DFT results

formula & space group & case & functional & remark & result & observed \\
\hline
CaPbF4 & P4/nmm & - & rev-vdW-DF2 & - & electron effective mass 0.66 m_0 & - \\
TiSiC2 & #160 & - & MACE-MPA-0 (machine-learned potential) & without LO-TO splitting & top zone-centre optical mode 615 cm-1 & - \\
Ni2Cu & #139 & +1% (001) biaxial strain & PBEsol & - & lattice constant a 2.493 Å; c-axis lattice parameter 10.37 Å; density 9.320 g/cm^3; avg. NN distance rNN 2.443 Å; minimum distance from Ni to its nearest neighbors 2.418 Å; distance from nickel to the furthest atom in its first coordination sphere 2.495 Å & - \\
Sc4YN5 & Immm & - & HSE03 & - & calculated Eg^dir 1.302 eV & - \\
LaFe2BiO6 & #155 & - & PBE & doubtful: it includes the strain energy of another functional's geometry & E_form -1.89 eV/atom & - \\
HfNF & #216 & uniaxially strained by -3.6% along [111] & PBEsol & - & static εr 28.5 & - \\
spinel Si3N4 & - & - & PBE & - & average volume per atom 8.4 Å^3/atom & Si3N4 (P63/m): volume 10.40 Å³/atom (295 K, diffraction) \\
CuGaS2 & #123 & uniaxially strained by +1% along [001] & CHGNet 0.3.0 (machine-learned potential) & - & E_strain 0.845 meV atom⁻¹; stress along the uniaxial loading direction (positive for tension) 1.585 GPa & - \\
Al2SbBi & #6 & Pm ordered phase, 56% dissimilar pairs & PBEsol & - & average volume per atom 30.6 Å^3/atom & - \\
rh-In2O3 & - & -2.4% (0001) biaxial strain & PBEsol & doubtful & average ε∞ 4.900; n_avg (long-wavelength limit, mean over directions) 2.214 & unstrained In2O3 (Ia-3): electronic permittivity 3.95; unstrained In2O3 (cubic, Tl2O3 type, Ia-3): refractive index 2.08 (at 589.3 nm) \\
MoTiTe4 & #123 & -1.5% (001) biaxial strain & WC & - & magnetization M 0.37 Bohr magnetons per atom & - \\
CaCdZnS3 & #156 & +2% (0001) biaxial strain & PBE & - & calculated band gap 1.49 eV & - \\